First-principles data

| Compound | Symmetry | Case | expt. | Functional | Calculated band-gap energy [eV] |
|---|---|---|---|---|---|
| BaZn2As2 | #164 | +2% biaxial strain parallel to (0001) | unstrained BaZn2As2 (tetragonal ThCr2Si2-type (beta), I4/mmm): band gap 0.23 eV (ceramic, four-probe dc conductivity) | optB88-vdW | 0.00 |